Crystal; Space group; Case; measured; Functional; Theoretical minimum direct energy gap [eV]
ZrO2 (zirconia); Pca2_1; -; ZrO2 (monoclinic, P21/c): smallest direct gap 5.3 eV (electron energy loss spectroscopy); HSE06@PBE; 6.072
Be4Se3S; P-43m; -3% biaxial strain in the (111) plane, other dimensions held; -; HSE06@PBE; 3.201
In2SiGeO7; Cm; uniaxial strain ∥ [001]: +0.8%; -; GLLB-SC; 4.975
AgNa5F6; P2/m; +2.4% strain along [100], no Poisson relaxation; -; LDA; 2.227
CuPt-type In0.5Ga0.5P; -; (0001) biaxial strain, ε_∥ = +1.5%, ε_⊥ = 0; unstrained In0.5Ga0.5P (CuPt-ordered, R3m): band gap 1.85 eV (298 K, ordered alloy, smallest gap observed); PBE; 0.412
ordered SrZr0.5Ti0.5O3; Fm-3m; -; -; r2SCAN; 2.938
ordered Mg0.75Zn0.25SiAs2; P1; -; -; PBE0; 2.581
GeBi3SbS7; P3m1; (0001) in-plane biaxial strain of -2%; -; HSE06@PBE; 1.011
orthorhombic perovskite barium titanate; -; (010) biaxial strain, ε_∥ = +2%, ε_⊥ = 0; unstrained BaTiO3 (tetragonal, P4mm): smallest direct gap 3.13 eV (single crystal, 298 K, from k^2 extrapolation, optical absorption edge); r2SCAN; 3.175
Cd2TiGeO6; R3; -2% biaxial strain in the (0001) plane; -; PBE; 2.400
cubic barium stannate; Pm-3m; -; smallest direct gap 3.57 eV (cubic perovskite, single crystal, 300 K, STEM-EELS); PBE+SOC; 1.309
B2PN; P-4m2; (001) in-plane biaxial strain of -2.4%; -; GFN1-xTB (tight binding); 3.356